Formula	Space group	Theory	Remark	Calculated band gap [eV]	observed
Bi2TaO5Br	C2/m	r2SCANh	-	2.82	-
SiH3F3·H2O	P21, #4	DFT-r2SCAN	-	7.38	-
HfIr3	P63/mmc	DFT-r2SCAN	-	0.00	-
C4H4N2Br2	P-1, #2	r2SCAN+D4	-	4.12	-
CoNi3TlO8	R-3m, #166	DFT-HSE06	-	2.10	-
K2Zn2Te3	Amm2	DFT-HSE06	-	2.53	-
PtK2Te	Cmcm, #63	DFT-HSE06	-	0.63	-
HoCs3O3	C2/m, #12	DFT-HSE06	4f levels left out	3.63	-
SrB2O2F4	P21/c, #14	DFT-PBE	-	6.39	-
lithium silicofluoride (Li2SiF6)	P42/m, #84	DFT-r2SCAN	-	8.73	-
calcium fluorotitanate (CaTiF6)	Fm-3m, #225	DD-r2SCANH	-	11.32	-
4H-plumbous iodide	-	DFT-HSE06	-	2.94	PbI2 (P63mc): band gap = 2.54 eV (nanostructure, 6 nm, 4 K, band-edge exciton photoluminescence peak wavelength)